DFT results

In the lab, GaAs (cubic, F-43m) shows a Debye temperature of 344 K. DFT-PBEsol predicts that wurtzite GaAs (space group P63mc) has a Debye temperature derived from elastic moduli of 326.1 K.
DFT-PBE gives C15 Laves phase BaPd₂ (space group #227) a bulk modulus B_0 of 72 GPa.
rev-vdW-DF2 gives Hg₃SSeTe (space group #156) (remark: doubtful: it includes the strain energy of another functional's geometry) a formation energy per atom of -0.10 eV/atom.
DFT-PBEsol predicts that In2AlAsSb2 (space group P3m1) (at 2 GPa) has a lattice parameter a of 4.373 Å, a cell length c of 10.69 Å, a ρ_calc of 5.395 g/cm3 and a mean NN distance of 2.609 Å.
vdW-DF2 gives Sr₂ZrSnO₆ (space group #53) a cell volume per atom of 14.9 A^3/atom.
When unstrained CdSe (P63mc) is measured, the band gap is 1.8 eV (295 K). HSE06@PBE predicts that wurtzite CdSe (space group P63mc) (+0.5% uniaxial strain along [0001]) has a calculated E_g^dir of 1.286 eV.
PBE+D3(BJ) gives ordered ReS₁.₅Se₀.₅ (space group #156) a cell volume per atom of 17.4 A^3/atom.
DFT-PBEsol predicts that SiO2 (space group Fddd) (-0.5% uniaxial strain along [100]) has a longest O–neighbour distance in the first coordination sphere of 1.626 Å and a mean transverse normal strain of 0.155 %.
PET-OMat-S (machine-learned potential) gives delafossite PtCoO₂ a cell volume per atom of 10.5 A^3/atom.
Measurements on Mn3TeO6 (R-3) find a = 8.868, c = 10.673 Å (trigonal corundum-related, Mg3TeO6 type, 300 K, powder diffraction) and a density of 5.31 g/cm³ (Mg3TeO6 type, X-ray density). DFT-PBEsol predicts that Mn₃TeO₆ (space group #148) (remark: not the ground state) has a lattice parameter a of 8.825 Å, a cell length c of 10.69 Å, a ρ_calc of 5.366 g/cm3 and a mean NN distance of 1.994 Å.
DFT-r2SCAN predicts that NaLiNi₄O₆ (space group #164) has a near-Fermi-level density of states (DOS, window half-width ≈ 0.4 eV) of 0.372 states/eV per atom, a degree of spin polarisation around E_F of 95.56 % and a largest local magnetic moment (spin contribution) of 1.340 μB.
HSE06@PBE predicts that YLuTa₂O₈ (space group #5) has a calculated bandgap of 5.94 eV.